At the DFT-r2SCAN level, Y2Hf2O7 in Fd-3m (on the lattice of Y2Ru2O7) shows a theoretical E_g^dir of 3.480 eV. According to DFT-r2SCAN, BaHfNi4Al6 in P6/mmm has a N(E) within ~0.4 eV of E_F of 0.553 states/eV per atom. According to MACE-MPA-0 (machine-learned potential), Al1 Li2 Rh1 in F-43m, #216 has a mean atomic volume of 14 Å³ per atom. When it is measured, the volume is 13.57 Å³/atom (diffraction). At the PET-OMat-S (machine-learned potential) level, ordered Si0.5Ge2.5Sb4 in Pm, #6 shows a mean atomic volume of 32 Å³ per atom. At the rigid-ion Morse (force field) level, ordered Ge0.25Si0.75O2 in P312, #149 shows an E − E(P3 ordering) of -0.872 meV per atom. According to PET-OMat-S (machine-learned potential), As1 Ga4 P2 Sb1 in Cm, #8 (remark: without LO-TO splitting) has a highest phonon wavenumber at q = 0 (without LO–TO splitting) of 345 1/cm. At the DFT-PBE level, Li18Pb5Si3 in P3m1 shows a N(E) within ~0.4 eV of E_F of 0.230 states/eV per atom. At the DFT-PBEsol level, Ge1 Pb1 S1 Te1 in R3m, #160 shows a heat of formation of -0.3 eV atom⁻¹. At the DFT-PBE level, CaB2SnO6 in R-3 (-1.5% biaxial strain in the (10-10) plane, other dimensions held) shows an average electron effective mass of 0.72 m0. At the DFT (LDA) level, Co1 Fe1 Ni3 Pt3 in P-4m2, #115 shows a mean atomic volume of 12 Å³ per atom. At the MACE-MPA-0 (machine-learned potential) level, Pt1 Sb3 Sc5 in P6_3/mcm, #193 (remark: without LO-TO splitting) shows a highest phonon wavenumber at q = 0 (without LO–TO splitting) of 227 1/cm. According to vdW-DF-cx, C1 Ge1 Nb1 Si1 in P3m1, #156 has a theoretical band gap of 0.0 eV.